Within HSE06 hybrid DFT, Pb$_3$Sn$_2$Se$_2$Te$_3$(010) in Imm2 (film thickness 9.4 Å) is found to have a theoretical electronic band gap of 0.78 eV.
Ca$_2$MgCdN$_2$I$_2$ in Cmm2 was studied in HSE06@PBE, where its theoretical electronic band gap equals 1.67 eV.
BiSbS3 in R3m was studied in HSE06 hybrid DFT, where its theoretical electronic band gap equals 0.82 eV.
Within DFT (PBE), Ga7AlSb3As5 in Pm is found to have a theoretical electronic band gap of 0.18 eV.
Within r2SCAN+rVV10, a sheet of CdI2-type GeI2 in P-3m1 (2 layers) is found to have a theoretical electronic band gap of 2.33 eV. When bulk GeI2 (P-3m1) is measured, the band gap is 2.59 eV (optical measurement).
Within r2SCAN meta-GGA, a 2D form of GaTe is found to have a theoretical electronic band gap of 1.72 eV.
The (110) surface of 3C-SiC in F-43m (15.4 Å film, hydrogen-capped) was studied in DFT (PBEsol), where its theoretical electronic band gap equals 1.56 eV. In experiments on bulk SiC (3C, F-43m), the band gap is 2.2 eV (298 K).
SnZn3Hf4O12 in Im-3 was studied in DFT (PBEsol), where its theoretical electronic band gap equals 3.57 eV.
Within HSE06@PBE, GeSiN$_2$O(100) in P2$_1$ (film thickness 19.2 Å) is found to have a theoretical electronic band gap of 4.46 eV.
Within PBEsol+D3(BJ), a 2D form of InSe in R3m (2-layer stack) is found to have a theoretical electronic band gap of 1.07 eV. In experiments on InSe (rhombohedral gamma, R3m), the band gap is 1.34 eV (few layers, 12 nm, photoluminescence).
A 2D form of In$_2$GaSe$_3$ in Cm (1L) was studied in HSE06@PBE, where its theoretical electronic band gap equals 2.31 eV.
MnFeSe$_2$(11$\bar{2}$0) in P$\bar{3}$m1 (film thickness 7.6 Å) was studied in DFT (PBE), where its theoretical electronic band gap equals 0.00 eV.